First-principles data

half-Heusler HfNiSi, at a pressure of 16 GPa | DFT-PBEsol | lowest optical phonon at the zone centre (negative if imaginary): 281.5 cm⁻¹
Sb2Se3 in Pnma, -4.5% uniaxial strain along [001], other dimensions held | HSE06@PBE | calculated smallest direct gap: 1.111 eV [observed: unstrained Sb2Se3 (orthorhombic, Pnma): smallest direct gap = 1.17 eV (298 K)]
YPb₂NbO₆ in #123 | SevenNet-l3i5 (machine-learned potential) (remark: without LO-TO splitting) | highest zone-center phonon: 763 cm-1
cubic CaSnO₃, at a pressure of 1.5 GPa | DFT (r2SCAN) | volume: 13 Å³/atom [observed: CaSnO3 (Pm-3m) at ambient pressure: volume = 10.97 Å³/atom (diffraction)]
LiAgTaNbO₆ in #146 | HSE06@PBE | calculated band gap: 4.1 eV
ScPb₂SbO₆ in #123, +2.4% equibiaxial strain in (100) | DFT (r2SCAN) | hole mass (harmonic mean over directions): 0.631 m_e | energy relative to the unstrained cell: 13.68 meV/atom | mean in-plane stress, positive in tension: 6.571 GPa
Y₂ZrO₅ in #62 | DFT-PBEsol | lattice constant a: 10.59 Å | lattice constant b: 3.702 Å | lattice constant c: 11.43 Å | density: 5.175 g/cm³ | mean distance to the nearest neighbour: 2.114 Å | shortest distance from O to its first shell of neighbours: 1.957 Å
Cs₃AgO in #194, -3% biaxial strain parallel to (101̄0), zero out-of-plane strain | DFT-PBEsol | lowest optical phonon at the zone centre (negative if imaginary): 21.65 cm⁻¹ | mean electronic relative permittivity: 5.788 | long-wavelength refractive index (mean over directions): 2.406
Cu2HfVO4 in P4/mmm | DFT (r2SCAN) | density of states within about 0.2 eV of the Fermi level: 0.250 states/eV per atom | spin polarisation near the Fermi level: 18.18 % | largest spin moment on one atom: 2.388 μB
In₆P₅As in #21, -1.6% equibiaxial strain in (001) | PET-MAD-S 1.6 (machine-learned potential) (remark: without LO-TO splitting) | highest zone-center phonon: 331 cm-1
RbNb₂O₅ in #65 | PET-MAD-S 1.6 (machine-learned potential) | volume: 13 Å³/atom
Pb2ZrTiO6 in Amm2 | SevenNet-0 (machine-learned potential) | formation energy: -2.4 eV/atom
NiRu in #123, using the NiFe cell parameters | DFT (LDA) | density of states within about 0.2 eV of the Fermi level: 1.162 states/eV per atom | mean Fermi velocity: 4.220 10⁵ m/s | largest spin moment on one atom: 0.000 μB
InAuO in Cmme, at 1.5 GPa | PET-OMat-S (machine-learned potential) | volume: 21 Å³/atom
HfZrN in #65, -1% uniaxial strain parallel to [010] | PET-OMat-S (machine-learned potential) | volume: 16 Å³/atom
CdZnSSe in #25, -0.8% uniaxial strain parallel to [001] | DFT-PBE | energy relative to the unstrained cell: 0.205 meV/atom | uniaxial stress, positive in tension: -0.299 GPa
Mn2FePtCu4 in Pmm2 | DFT-PBEsol | magnetic moment: 1.3 μB/atom
NaCl-type HfC | AM05 | volume: 12 Å³/atom
ordered Mg₀.₂₅Zn₀.₇₅O in #215, +3% uniaxial strain parallel to [001] | rigid-ion Morse (force field) | energy relative to the unstrained cell: 1.541 meV/atom | uniaxial stress, positive in tension: 1.514 GPa
GeBiSbTe₄ in #3, -2.4% equibiaxial strain in (001) | DFT-PBE | volume: 33 Å³/atom
CuAuGe2 in Pmn21 | PET-OMat-S (machine-learned potential) | lowest optical phonon at the zone centre (negative if imaginary): 25.73 cm⁻¹
L12 LiAu₃ | rSCAN | calculated band gap: 0.0 eV
ordered Hg₀.₅Zn₀.₅S in #160 | DFT-PBEsol | volume: 22 Å³/atom
LiAlTi₂O₆ in #25, at a pressure of 6 GPa | DFT (r2SCAN) | calculated smallest direct gap: 1.985 eV